DFT results

formula & space group & case & method & remark & result & experiment \\
\hline
Ag2HgSSnTe3 & Cm, no. 8 & -0.8% biaxial strain in the (010) plane & PET-OMat-S (machine-learned potential) & - & average volume per atom 32.0 Å^3/atom & - \\
Co12Ga3Ir & P4/mmm, no. 123 & - & DFT (PBEsol) & doubtful & D_calc 10.34 g/cc; unit-cell edge length c 14.19 angstrom & - \\
HfSe8Sn2Ti & P-1, no. 2 & - & r²SCAN+D3(BJ) & - & E_form -0.87 eV per atom & - \\
FeGa2MnPt4 & P4/mmm, no. 123 & - & DFT (LDA) & - & E_form -0.40 eV per atom & - \\
LuSe4Ta & P2/c, no. 13 & - & hybrid DFT (HSE06) & - & calculated band gap E_g 1.16 eV & - \\
C2H9N11O8 & C2/c, no. 15 & at 1.5 GPa & r²SCAN+rVV10 & doubtful & average electron effective mass 5.25 m0 & - \\
Cl6FeTl & R-3, no. 148 & spins parallel & DFT (PBEsol) & - & cell length a 6.172 angstrom; unit-cell edge length c 16.87 angstrom; D_calc 4.232 g/cc; mean nearest-neighbour (NN) spacing 2.395 angstrom & - \\
Co2MnPd & P4/nmm & - & HISS & - & magnetization M 1.87 μ_B/atom & - \\
3R-niobium disulfide & - & - & DFT (LDA) & - & average volume per atom 18.0 Å^3/atom & - \\
C6H4BrNO & P21, no. 4 & at 1 GPa & r²SCAN+D3(BJ) & - & unit-cell edge length b 3.699 angstrom; D_calc 2.174 g/cc; mean nearest-neighbour (NN) spacing 1.212 angstrom; min. Br–1NN distance 1.892 angstrom; maximum first-shell Br–neighbour separation r_max 1.892 angstrom & C6H4BrNO (P21): a = 6.436, b = 3.837, c = 12.878 Å (single crystal, 100 K, single-crystal diffraction, on the paper's own axes) \\
Nb6NiPt & Pm-3, no. 200 & - & hybrid DFT (HSE06) & - & ν_VRH 0.301; longitudinal wave velocity of the polycrystalline aggregate 5.810 km/s; transverse elastic wave velocity in the polycrystal 3.099 km/s; Debye temperature from elastic wave velocities 403.7 K & - \\
uranium trisilicide & Pm-3m, no. 221 & +1% biaxial strain in the (001) plane & PET-OMat-S (machine-learned potential) & without LO-TO splitting & highest phonon wavenumber at q = 0 (without LO–TO splitting) 329 cm⁻¹ & - \\
CoPdPt2 & P4/mmm, no. 123 & - & DFT (LDA) & - & magnetization M 0.70 μ_B/atom & - \\
Hf2N2Se & P63/mmc, no. 194 & - & hybrid DFT (HSE06) & - & calculated band gap E_g 1.45 eV & - \\
Bi2S4Sb & Imma, no. 74 & +1% uniaxial strain along [100] & PET-OMat-S (machine-learned potential) & - & average volume per atom 27.2 Å^3/atom & - \\
SC16 gallium arsenide & - & +2.4% biaxial strain in the (001) plane & r²SCAN+D3(BJ)-ATM & - & strain energy per atom 10.94 meV atom⁻¹; mean in-plane stress (negative in compression) 3.417 GPa & - \\
In3S6Sc & R32, no. 155 & R32 order with 50% unlike pairs & hybrid DFT (HSE06) & - & energy relative to the ordered R3 structure 1.821 meV atom⁻¹ & - \\
cyclododecasulfur (sulfur) & - & +3% biaxial strain in the (001) plane & rev-vdW-DF2 & - & calculated E_g (direct) 2.260 eV & - \\
O9Pb3Ti2Zr & Cmmm, no. 65 & at 6 GPa & DFT (PBEsol) & - & average electron effective mass 0.67 m0 & - \\
Se3V2 & C2/m, no. 12 & -0.8% uniaxial strain along [010] & r²SCAN+D3(BJ) & - & strain energy per atom 0.715 meV atom⁻¹; longitudinal stress in uniaxial tension (+) or compression (−) -1.446 GPa & - \\
BrI6Li & R-3m, no. 166 & - & DFT (LDA) & - & calculated band gap E_g 0.69 eV & - \\
CoSi2TaZr & I-4m2, no. 119 & - & DFT (r2SCAN) & - & E_form -0.46 eV per atom & - \\
CoIrSi2V2 & P-4m2, no. 115 & +1% uniaxial strain along [110] & PET-MAD-S 1.6 (machine-learned potential) & - & average volume per atom 14.4 Å^3/atom & - \\
AuIr5 & P4/mmm, no. 123 & - & optPBE-vdW & - & second-order elastic constant C33 376.2 GPa; second-order elastic constant C44 119.0 GPa; ν_VRH 0.299; longitudinal wave velocity of the polycrystalline aggregate 4.608 km/s; transverse elastic wave velocity in the polycrystal 2.468 km/s; Debye temperature from elastic wave velocities 330.6 K & - \\